Simulation summary

When chalcopyrite AgGaSe2 is calculated with TM, the calculated widest gap near the Fermi level is 0.616 eV and the calculated gap between filled and empty levels is 0.616 eV. When it is measured, the band gap is 1.8 eV (chalcopyrite, 298 K).

We ran B1WC on PbSnSTe [P1] (remark: doubtful) and found that its calculated widest gap near the Fermi level is 0.610 eV and its calculated gap between filled and empty levels is 0.610 eV.

When a sheet of InGaSeTe is calculated with DFT-HSE06, the calculated widest gap near the Fermi level is 1.264 eV and the calculated gap between filled and empty levels is 1.264 eV.

We ran DFT-HSE06 on the neutral Y_Na defect (site 2 of 2) in KNa2YCl6 [R3] (30-atom simulation cell) and found that its calculated widest gap near the Fermi level is 5.476 eV and its calculated gap between filled and empty levels is 0.557 eV.

We ran r2SCANh on the Re_Bi defect in Bi2O2Se [I4/mmm] (1 in every 18 substituted) (remark: doubtful) and found that its calculated widest gap near the Fermi level is 0.661 eV.

We ran DFT (LDA) on the neutral Se_i defect in MnSe2O5 [C2/c] (32-atom simulation cell) and found that its calculated widest gap near the Fermi level is 1.001 eV and its calculated gap between filled and empty levels is 1.001 eV.

When the Ir_Ga defect (site 1 of 2) in β-Ga2Se3 (1 in every 12 substituted) is calculated with DFT-HSE06, the calculated widest gap near the Fermi level is 0.943 eV and the calculated gap between filled and empty levels is 0.943 eV. Experimentally, undoped Ga2Se3 (β, Cc) has a band gap of 2.04 eV (77 K, indirect, electroabsorption).

When NaAuO2 [Cmcm] is calculated with DFT-PBEsol, the calculated widest gap near the Fermi level is 1.097 eV and the calculated gap between filled and empty levels is 1.097 eV.

When a neutral O vacancy (site 3 of 4) in MgZn7O8 [C2] (32-atom cell) is calculated with DD-PBE0, the calculated widest gap near the Fermi level is 3.358 eV and the calculated gap between filled and empty levels is 3.358 eV.

We ran DFT (LDA) on CaZnO2 [Pnma] and found that its calculated widest gap near the Fermi level is 2.078 eV and its calculated gap between filled and empty levels is 2.078 eV.

When the C_N defect (next to 3 Ga and 3 Sc) in Sc3InGa2N6 [Pm] (1 in every 12 substituted) is calculated with r2SCAN+D3(BJ)+SOC, the calculated widest gap near the Fermi level is 0.848 eV and the calculated gap between filled and empty levels is 0.000 eV.

When the neutral v_P defect (8-fold site) in Rb3KCu2P2 [Pm] (32-atom simulation cell) is calculated with DFT-HSE06, the calculated widest gap near the Fermi level is 0.853 eV, the net spin moment of the cell is 1 μB and the largest spin moment on one atom is 0.022 μB.

When the S_Se defect in PbSe2 [I4/mcm] (1 in every 16 substituted) is calculated with HISS, the calculated widest gap near the Fermi level is 0.459 eV and the calculated gap between filled and empty levels is 0.459 eV.

We ran GAM on ordered Sn0.1Ge0.3Si0.6 [Imm2] and found that its calculated widest gap near the Fermi level is 0.393 eV and its calculated gap between filled and empty levels is 0.393 eV.

When the Be_Li defect (site 2 of 2) in hexagonal LiO [P63/mmc] (1 in every 16 substituted) is calculated with DFT-HSE06 (remark: doubtful), the calculated widest gap near the Fermi level is 2.466 eV. Experiment gives undoped LiO (P63/mmc) an optical gap of 3.0 eV (powder, 295 K, UV/Vis diffuse reflectance).

We ran HSEsol on YVO4 [Cmcm] and found that its calculated widest gap near the Fermi level is 4.989 eV and its calculated gap between filled and empty levels is 4.989 eV. In experiments on YVO4 (zircon, I41/amd), the band gap is 3.8 eV (single crystal, optical absorption and reflectance).

We ran DFT-r2SCAN on the Ga_Zn defect in wurtzite-stannite Cu2ZnSiSe4 (1 in every 4 substituted) and found that its calculated widest gap near the Fermi level is 0.440 eV and its calculated gap between filled and empty levels is 0.000 eV. In the lab, undoped Cu2ZnSiSe4 (orthorhombic, wurtzite-derived, Pmn21) shows a band gap of 2.2 eV.

We ran GW (G0W0@r2SCAN) on the Cu_Ag defect in AgAlS2 [R-3m] (25% Cu doping) and found that its calculated widest gap near the Fermi level is 2.570 eV and its calculated gap between filled and empty levels is 2.570 eV. In the lab, undoped AgAlS2 (I-42d) shows a band gap of 3.19 eV (single crystal, 300 K, thermoreflectance).

When the neutral v_B defect in BaGa2B2O7 [Cmcm] (24-atom simulation cell) is calculated with DFT-HSE06, the calculated widest gap near the Fermi level is 2.567 eV, the calculated gap between filled and empty levels is 2.545 eV, the net spin moment of the cell is 3 μB and the largest spin moment on one atom is 0.938 μB.

We ran r2SCAN+D3(BJ)+SOC on a neutral S vacancy (site 3 of 8) in HgZn3S4 [Pm] (32-atom cell) and found that its calculated widest gap near the Fermi level is 1.683 eV and its calculated gap between filled and empty levels is 1.683 eV.

When the neutral H_i defect in Cd2HgS3 [P63mc] (36-atom simulation cell) is calculated with r2SCAN+D3(BJ), the calculated widest gap near the Fermi level is 0.695 eV and the calculated gap between filled and empty levels is 0.000 eV.

When the Cd_Al defect in δ-LiAlO2 (1 in every 10 substituted) is calculated with mBJ, the calculated widest gap near the Fermi level is 5.934 eV and the calculated gap between filled and empty levels is 0.857 eV.

When the neutral v_Cl defect in Fr2NaFeCl6 [Fm-3m] (30-atom simulation cell) is calculated with B3LYP, the calculated widest gap near the Fermi level is 0.844 eV, the calculated gap between filled and empty levels is 0.735 eV, the net spin moment of the cell is 14 μB and the largest spin moment on one atom is 4.114 μB.

We ran rVV10 on Au substituting for Sn in Sn2ZrF8 [C2/m] (1 in 6) and found that its calculated widest gap near the Fermi level is 2.665 eV and its calculated gap between filled and empty levels is 0.067 eV.

When the Mo_W defect in Zr3WN6 [Cmc21] (1 in every 4 substituted) is calculated with DFT-HSE06, the calculated widest gap near the Fermi level is 2.572 eV and the calculated gap between filled and empty levels is 2.572 eV.

We ran DFT-HSE06 on the Cl_O defect (4-fold site) in La4Zr3O12 [R-3] (1 in every 24 substituted) and found that its calculated widest gap near the Fermi level is 4.968 eV, its calculated gap between filled and empty levels is 0.000 eV, its net spin moment of the cell is 1 μB and its largest spin moment on one atom is 0.141 μB.

When the W_Ge defect in alpha-quartz GeO2 [P3121] (1 in every 9 substituted) is calculated with HISS, the calculated widest gap near the Fermi level is 3.884 eV, the calculated gap between filled and empty levels is 2.263 eV, the net spin moment of the cell is 2 μB and the largest spin moment on one atom is 0.967 μB. In experiments on undoped GeO2 (hexagonal, quartz type, P3121), the band gap is 6.6 eV.

When Cu substituting for Cd in MgCdI4 [R-3m] (1 in 4) is calculated with DSH (remark: doubtful), the calculated widest gap near the Fermi level is 3.982 eV.

When the As_N defect (next to 4 Sc and 2 Y) in Y2Sc3InN6 [P2/m] (1 in every 12 substituted) is calculated with HISS, the calculated widest gap near the Fermi level is 1.374 eV and the calculated gap between filled and empty levels is 1.374 eV.

When NaCaYF6 [P3] is calculated with DFT-HSE06, the calculated widest gap near the Fermi level is 9.813 eV and the calculated gap between filled and empty levels is 9.813 eV.

We ran r2SCAN+SOC on Sn substituting for Ga in In2GaAlN4 [P-42m] (1 in 4) and found that its calculated widest gap near the Fermi level is 0.939 eV and its calculated gap between filled and empty levels is 0.000 eV.

When the Ba_Ca defect in cubic CaSiO3 perovskite (1 in every 8 substituted) is calculated with DFT-HSE06, the calculated widest gap near the Fermi level is 5.467 eV and the calculated gap between filled and empty levels is 5.467 eV.